First-principles data

## M'-YTaO4
rVV10 results
lattice constant a: 5.163 Å
lattice constant b: 5.515 Å
lattice constant c: 5.359 Å
cell angle β: 96.24 degrees
observed: a = 5.11, c = 5.292 Å (XRD, on the paper's own axes)

## Bi7 F11 O5 [C2]
revTPSS results
lattice constant a: 13.517 Å
lattice constant b: 5.574 Å
lattice constant c: 9.193 Å
cell angle β: 95.57 degrees
observed: a = 13.524, b = 5.529, c = 9.189 Å (293 K, powder X-ray diffraction, on the paper's own axes)

## N1 Nd1 [Fm-3m]
revTPSS results
lattice constant a: 5.142 Å
observed: a = 5.132 Å (B1)

## FeB-type LaSi [Pnma]
vdW-DF-cx results
lattice constant a: 8.387 Å
lattice constant b: 3.971 Å
lattice constant c: 5.994 Å
observed: a = 8.392, b = 3.999, c = 6.062 Å (X-ray diffraction, on the paper's own axes)

## CoGa2O4 [Imma]
r2SCAN meta-GGA results
lattice constant a: 5.783 Å
lattice constant b: 5.934 Å
lattice constant c: 8.371 Å

## scheelite LiYF4
rev-vdW-DF2 results
lattice constant a: 5.185 Å
lattice constant c: 10.765 Å
observed: a = 5.164, c = 10.741 Å (diffraction)

## Al2 Ni1 Y1 [Cmcm]
r2SCAN0 results
lattice constant a: 4.009 Å
lattice constant b: 10.318 Å
lattice constant c: 6.795 Å

## P2 S8 Zn3 [P-4n2]
MS2 results
lattice constant a: 7.841 Å
lattice constant c: 9.039 Å
observed: a = 7.823, c = 9.053 Å (diffraction)